When Mn3Co3Pt2 in #99 (-1.2% axial strain in the [110] direction) is calculated with r2SCAN (remark: not the ground state), the computed band gap is 0.00 eV.
When Li2AgSn (F-43m) is measured, a = 6.552 Å (Li2EX series). We ran PBEsol on Li2AgSn in #216 and found that its lattice parameter along the a axis is 6.490 angstrom, its D_calc is 5.843 g cm⁻³, its avg. NN distance rNN is 2.810 angstrom, its minimum first-shell coordination distance d_min of Ag is 2.810 angstrom and its longest center-to-vertex distance in the Ag coordination polyhedron is 2.810 angstrom.
We ran PBE on Au2Se3 in #43 and found that its atomic volume is 24.4 Å³ per atom.
When ScInN2 in #123 (-2% axial strain in the [110] direction) is calculated with SevenNet-l3i5+D3(BJ) (machine-learned potential) (remark: without LO-TO splitting), the highest phonon wavenumber at q = 0 (without LO–TO splitting) is 480 cm⁻¹.
We ran SevenNet-l3i5 (machine-learned potential) on SnSi4C5 in #160 and found that its shear modulus (VRH average) is 111.3 GPa, its VRH-averaged elastic modulus E is 283.6 GPa, its elastic constant C11 is 376.4 GPa, its elastic constant C12 is 162.0 GPa, its elastic constant C13 is 97.18 GPa and its elastic constant C33 is 416.2 GPa.
We ran RPBE on ScTaNb2Mn2 in #44 (-2% equibiaxial strain in (001)) and found that its computed band gap is 0.00 eV.
When TaNb2C3 in R32 (+3% uniaxial strain along [0001]) is calculated with revPBE, the density of states within about 0.2 eV of the Fermi energy is 0.859 states/eV per atom, the E(ε) − E(0) is 21.03 meV atom⁻¹ and the axial stress under uniaxial loading (tensile positive) is 18.66 GPa.
As measured, SbO2 (Pna21) at ambient pressure has a volume of 12.81 Å³/atom (diffraction). When SbO2 in #225 (at a pressure of 16 GPa) is calculated with PBE, the atomic volume is 11.9 Å³ per atom.
When C15 ZrCo2 in #227 (in the unit cell of ZrCr2) is calculated with PBEsol (remark: doubtful), the net spin moment is 0.39 μB per atom.
When an isolated sheet of NbSe2 is calculated with LDA (remark: without LO-TO splitting), the highest phonon wavenumber at q = 0 (without LO–TO splitting) is 298 cm⁻¹.
We ran PBEsol on ScAlN2 in #12 and found that its atomic volume is 9.9 Å³ per atom.
When NbW4 in #69 is calculated with PET-OMat-S (machine-learned potential), the compression modulus is 268 GPa.
When NiAgPt2 in R-3m is calculated with MACE-MPA-0 (machine-learned potential), the compression modulus is 187 GPa.
When Mo2MnB2 in P4/mbm is calculated with PBEsol (remark: not the ground state), the density of states within about 0.2 eV of the Fermi energy is 0.511 states/eV per atom, the spin polarisation near the Fermi level is 4.19 % and the maximum local spin moment is 1.953 μ_B.
When LaCuSTe in P21/c (-1.5% biaxial strain in the (010) plane) is calculated with PBEsol, the E(ε) − E(0) is 4.224 meV atom⁻¹ and the average in-plane stress (tensile positive) is -1.969 GPa.
In the lab, Ta (Im-3m) shows a bulk modulus of 190 GPa (298 K). We ran revPBE on Ta in #229 and found that its compression modulus is 196 GPa.
When Ta2Nb2AsP3 in #8 (+2.4% equibiaxial strain in (010)) is calculated with PBEsol, the density of states within about 0.2 eV of the Fermi energy is 0.145 states/eV per atom, the E(ε) − E(0) is 17.48 meV atom⁻¹ and the average in-plane stress (tensile positive) is 7.419 GPa.
When Pb2HfRuO6 in #123 is calculated with HSEsol, the computed band gap is 0.00 eV.
As measured, unstrained Ba3SrNb2O9 (P63/mmc) has a volume of 16.33 Å³/atom (diffraction). We ran PBEsol on Ba3SrNb2O9 in #194 (-1.5% axial strain in the [1-100] direction) and found that its atomic volume is 16.3 Å³ per atom.
We ran HSE06@PBE on an isolated sheet of AgBiCl4 and found that its computed band gap is 3.14 eV.
We ran LDA on 1T-SnSe2 in P-3m1 and found that its elastic constant C44 is 12.03 GPa.
When LaNdO3 in #156 (+0.8% equibiaxial strain in (0001)) is calculated with LDA, the maximum local spin moment is 2.806 μ_B, the E(ε) − E(0) is 1.383 meV atom⁻¹ and the average in-plane stress (tensile positive) is 1.981 GPa.
We ran PBEsol on Fe2CoNi in #51 (+2% equibiaxial strain in (010)) and found that its longest center-to-vertex distance in the Fe coordination polyhedron is 2.541 angstrom and its out-of-plane strain normal to (010) is -2.729 %.
When NiMn in Amm2 is calculated with PBEsol, the lattice parameter along the a axis is 4.012 angstrom, the length of lattice vector b is 2.508 angstrom, the lattice parameter c is 4.267 angstrom, the D_calc is 8.790 g cm⁻³, the avg. NN distance rNN is 2.463 angstrom and the minimum first-shell coordination distance d_min of Mn is 2.463 angstrom.
When Ge5Si7 in #156 (-2% axial strain in the [1-100] direction) is calculated with GFN1-xTB (tight binding), the atomic volume is 22.7 Å³ per atom.
We ran PET-OMat-S (machine-learned potential) on ScLaCrGa6 in #216 and found that its formation energy from the elements is -0.39 eV/atom.
When InBr3 in #176 is calculated with LAK, the computed minimum vertical band gap is 2.867 eV.
When W4S7Se in #156 (+2.4% axial strain in the [1-100] direction) is calculated with GFN1-xTB (tight binding), the E(ε) − E(0) is 5.661 meV atom⁻¹ and the axial stress under uniaxial loading (tensile positive) is 4.282 GPa.
When Pb4CGe3 in #38 is calculated with PBE+D3(BJ) (remark: doubtful: it includes the strain energy of another functional's geometry), the formation energy from the elements is 0.69 eV/atom.
When Zn5Se2Te3 in I-4m2 is calculated with PBE, the atomic volume is 27.1 Å³ per atom.
We ran RPBE on Mg6O4SeS in #164 and found that its density of states within about 0.4 eV of the Fermi energy is 0.043 states/eV per atom.
When In2GaAlO6 in #187 (+0.8% axial strain in the [0001] direction) is calculated with PBE, the lattice parameter along the a axis is 3.321 angstrom, the lattice parameter c is 12.22 angstrom, the D_calc is 6.008 g cm⁻³, the avg. NN distance rNN is 1.990 angstrom, the minimum first-shell coordination distance d_min of O is 1.899 angstrom and the longest center-to-vertex distance in the O coordination polyhedron is 2.209 angstrom.